In the lab, Li3Sb (Fm-3m) shows a smallest direct gap of 3.1 eV (film, optical).
Task: estimate the G₀W₀@r2SCAN result for β-lithium antimonide (start: r²SCAN).
Answer: G0W0-corrected r2SCAN minimum direct band gap 3.41 eV and ΔE_g (direct minus fundamental, G0W0 from r²SCAN) 1.77 eV

Q: What does G₀W₀@r2SCAN give for Ca2HfTiO6 in P21/c?
A: The G0W0-corrected r2SCAN minimum direct band gap is 5.14 eV and the ΔE_g (direct minus fundamental, G0W0 from r²SCAN) is 0.00 eV.

When SrAl2O4 (P21) is measured, the optical gap is 6.5 eV (onset of fundamental absorption in VUV spectra).
Task: estimate the G₀W₀@r2SCAN result for hexagonal strontium aluminate in P6_3.
Answer: G0W0-corrected r2SCAN minimum direct band gap 7.19 eV and ΔE_g (direct minus fundamental, G0W0 from r²SCAN) 0.00 eV

Experimentally, ZnTiO3 (R-3) has a band gap of 3.1 eV.
Q: What does G₀W₀@r2SCAN give for LiNbO3-type zinc metatitanate (start: r²SCAN)?
A: The G0W0-corrected r2SCAN minimum direct band gap is 4.94 eV and the ΔE_g (direct minus fundamental, G0W0 from r²SCAN) is 0.06 eV.

Task: estimate the G₀W₀@r2SCAN result for tetragonal thallous fluoride in P4/nmm (start: r²SCAN).
Answer: G0W0-corrected r2SCAN minimum direct band gap 4.72 eV and ΔE_g (direct minus fundamental, G0W0 from r²SCAN) 0.15 eV

Task: estimate the G₀W₀@r2SCAN result for monoclinic NaNbOF4 in Cc.
Answer: G0W0-corrected r2SCAN minimum direct band gap 7.87 eV and ΔE_g (direct minus fundamental, G0W0 from r²SCAN) 0.02 eV

Task: estimate the G₀W₀@r2SCAN result for rhombohedral magnesium hydride in R3.
Answer: G0W0-corrected r2SCAN minimum direct band gap 6.86 eV and ΔE_g (direct minus fundamental, G0W0 from r²SCAN) 0.29 eV

Task: estimate the G₀W₀@r2SCAN result for hexagonal KGeP in P6_3mc (start: r²SCAN).
Answer: G0W0-corrected r2SCAN minimum direct band gap 1.83 eV and ΔE_g (direct minus fundamental, G0W0 from r²SCAN) 0.17 eV